1. SrCaScTcO6 in F-43m: PBE DOS within ~0.2 eV of EF 0.504 states/eV per atom
2. monoclinic ordered Ga0.625Al0.375As0.5Sb0.5 in Cm: RPBE calculated Eg 0.00 eV
3. monoclinic MnVAs2Br2 in Pm, at 0.5 GPa: SevenNet-0 (machine-learned potential) (remark: doubtful: it relaxed to a cell whose proportions differ from the given one's by over 8%) atomic volume 20.2 Å³/atom
4. zinc-blende AlP in F-43m: HSE06@PBE calculated Eg 2.31 eV [experiment: band gap 2.45 eV (zincblende, 298 K, indirect)]
5. beta-quartz GeO2: GW (G0W0 from PBE) calculated Eg 5.78 eV [experiment: GeO2 (rutile, P42/mnm): band gap 4.68 eV (10 K, optical absorption)]
6. monoclinic scandium aluminum oxide ScAlO3 in C2/m, +1.6% biaxial strain in the (001) plane, other dimensions held: PBEsol calculated minimum vertical band gap 4.293 eV
7. TiWIrCu in P4mm: PBEsol atomic volume 14.2 Å³/atom
8. trigonal VZr2CN2 in P3m1: PET-OMat-S (machine-learned potential) lowest zone-centre optic mode frequency (negative when imaginary) 125.6 cm-1
9. monoclinic ordered MnGa0.6Al0.4 in C2/m, spins ferromagnetic: PBE net magnetization 1.22 Bohr magnetons per atom
10. Mn2VSbS5, 2D form: MS2 net magnetization 1.31 Bohr magnetons per atom
11. NbSSe, 2D form: r2SCAN (remark: without LO-TO splitting) highest phonon wavenumber at q = 0 (without LO–TO splitting) 372 cm-1
12. orthorhombic gallium aluminum antimonide Ga2AlSb3 in Imm2, +3.6% biaxial strain in the (001) plane: PBE lattice parameter a 4.564 angstrom, lattice parameter b 13.67 angstrom, lattice parameter c 6.011 angstrom, density ρ 4.708 g/cm³, average distance from each atom to its closest neighbor 2.728 angstrom, minimum first-shell distance around Ga 2.727 angstrom
13. BAl2AsSb2 in P3m1: PET-OMAD-S (machine-learned potential) (remark: without LO-TO splitting) highest phonon wavenumber at q = 0 (without LO–TO splitting) 581 cm-1
14. tetragonal CoNi2Pd intermetallic in I-4m2: PET-OMat-S (machine-learned potential) isotropic shear modulus μ (Hill approximation) 80.41 GPa, Young's modulus E in the Hill approximation 208.7 GPa, single-crystal elastic constant C11 235.3 GPa, single-crystal elastic constant C12 143.2 GPa, single-crystal elastic constant C13 136.3 GPa, single-crystal elastic constant C33 244.8 GPa
15. alpha-Si3N4 in P31c, -3% uniaxial strain along [1-100]: PBEsol lattice parameter a 7.616 angstrom, lattice parameter c 5.669 angstrom, density ρ 3.210 g/cm³, average distance from each atom to its closest neighbor 1.723 angstrom, minimum first-shell distance around Si 1.715 angstrom, longest center-to-vertex distance in the Si coordination polyhedron 1.751 angstrom [experiment: unstrained Si3N4 (α, P31c): a = 7.75, c = 5.62 Å, density 3.2 g/cm³ (ceramic, hot pressed)]
16. orthorhombic Al3PAs2 in Imm2, at 1.5 GPa: B3LYP calculated Eg 2.93 eV